PET-OMat-S (machine-learned potential) run on Sn7C (tin carbide) (P-43m), biaxial ε∥ = -1.5%, (001) plane finished: V/N = 30.5 Å3/atom
DFT-PBEsol run on cubic SrTiO3 (Pm-3m), -0.5% uniaxial strain along [001] finished: strain energy = 0.325 meV/atom, applied uniaxial stress (σ > 0 for tension) = -1.535 GPa
SCAN run on MnAuP (manganese gold phosphide) (P-62m) finished: near-Fermi-level density of states (DOS, window half-width ≈ 0.2 eV) = 0.582 states/eV per atom, spin polarisation near the Fermi level = -21.77 %, maximum spin magnetic moment on a single atom = 4.000 μB
PBE+D3(BJ) run on Sn2S3Se (Cm), at 6 GPa finished: V/N = 20.6 Å3/atom
DFT-r2SCAN run on ordered Zr0.8Ti0.2O2 (Immm) finished: V/N = 10.6 Å3/atom
r²SCAN+D4 run on ordered In0.125Ga0.375Al0.5N (Cm), +0.5% [001] uniaxial strain finished: calculated band gap = 2.54 eV
HSE06@PBE run on Ga4TeSe3 (P3m1), at 3 GPa finished: calculated band gap = 0.92 eV
DFT (LDA) run on CsCl-type IrAl, -1% [111] uniaxial strain (remark: without LO-TO splitting) finished: highest-frequency Γ mode without LO–TO splitting = 314 cm⁻¹
PBE0 run on ordered W0.25Mo0.75Se2 (P-6m2), shear strain of +4.5% between the [0001] and [11-20] directions finished: calculated band gap = 1.84 eV
PET-OMAD-S (machine-learned potential) run on cubic Laves phase YAl2, biaxial ε∥ = +0.5%, (001) plane finished: V/N = 19.9 Å3/atom
GFN1-xTB (tight binding) run on ordered MoSe0.5S1.5 (P3m1), biaxial ε∥ = -0.8%, (0001) plane (remark: doubtful: it relaxed to a cell whose proportions differ from the given one's by over 8%) finished: me* = 0.83 m_0
DFT-PBE run on WTiC (tungsten titanium carbide) (Pna21), biaxial ε∥ = -0.75%, (001) plane finished: a-axis lattice constant = 5.218 angstrom, b-axis lattice constant = 5.990 angstrom, cell length c = 4.800 angstrom, D_calc = 10.79 g/cm3, nearest-neighbor distance averaged over all atoms = 2.102 angstrom, shortest W nearest-neighbour distance = 2.101 angstrom
DFT-PBE run on O4 Si1 Zr1 (Cmmm) finished: lowest q = 0 optical phonon frequency ν_opt (minus sign if imaginary) = 144.4 cm⁻¹, orientationally averaged electronic relative permittivity εr,∞ = 4.570; vs experiment: O4 Si1 Zr1 (phase not stated): electronic permittivity 3.8 (refractive index squared)
r²SCAN+D3(BJ) run on Ca3 P1 Sb1 (Pmm2) finished: V/N = 34.1 Å3/atom
DFT (LDA) run on NiFe (Pmmn), +2% biaxial strain in the (001) plane, other dimensions held finished: net magnetic moment μ = 1.58 μ_B/atom; vs experiment: unstrained Fe0.5Ni0.5 (alloy, Fm-3m): saturation moment per atom 1.69 μB (experimental value quoted from Swartzendruber et al.)
optB88-vdW run on ordered In0.4Ga0.6Sb (Imm2), -3.6% [100] uniaxial strain finished: applied uniaxial stress (σ > 0 for tension) = -2.332 GPa